First-principles data

formula; space group; system; theory; remark; result; measured
ordered Ga₂Se₁.₅Te₁.₅; C2/m; -; r²SCAN+rVV10; doubtful: it includes the strain energy of another functional's geometry; enthalpy of formation -0.3 eV atom⁻¹; -
Pb2SiSe4; P21/c; -; PBE; -; cell volume per atom 31 Å³ per atom; volume = 27.97 Å³/atom (diffraction)
AuGa₂; P3̄m1; -; PBE; -; "DOS within ~0.2 eV of EF 0.347 states/eV per atom; shear modulus (VRH average) 22.95 GPa; VRH Young's modulus 61.64 GPa; elastic stiffness c11 73.75 GPa; elastic stiffness c12 43.69 GPa; elastic stiffness c13 70.37 GPa"; -
ordered GaSe₀.₅S₀.₅; P6₃mc; +0.75% biaxial strain in the (0001) plane; PBE+D3(BJ); -; strain perpendicular to the (0001) plane -0.377 %; -
MgCoMn₃O₈; R3̄m; -; PBE+U; -; magnetic moment 0.9 μ_B/atom; -
Ti₂Mo₃Ni; Cm; at 3 GPa; PBE; -; "cell parameter a 9.218 angstrom; lattice parameter b 2.638 angstrom; unit cell dimension c 8.418 angstrom; density 8.123 g/cm³; mean nearest-neighbour (NN) spacing 2.617 angstrom; shortest Mo–X distance (X in the first shell) 2.584 angstrom"; -
rock-salt LiCl; Fm-3m; -; GW (G0W0 from PBE); -; computed band gap 9.3 eV; band gap = 9.4 eV
Zr₂Ir; I4/mcm; +0.5% biaxial strain in the (001) plane; r2SCAN; -; cell volume per atom 21 Å³ per atom; -
wurtzite AlP; P6₃mc; -; r²SCAN+D4; -; cell volume per atom 20 Å³ per atom; -
ordered Hf₀.₅Zr₀.₅TaSi₂; Pmm2; +3% biaxial strain in the (001) plane; SCAN; -; DOS within ~0.2 eV of EF 0.359 states/eV per atom; -
K2PdCl4; P4/mmm; +2.4% biaxial strain in the (100) plane; HSE06; -; computed smallest direct gap 2.903 eV; unstrained K2PdCl4 (P4/mmm): optical gap = 1.83 eV (single crystal, 8 K, optical absorption)
Mg₂CdZn₃Se₆; P3m1; +1% biaxial strain in the (11-20) plane; WC; -; conduction-band effective mass 0.11 m_e; -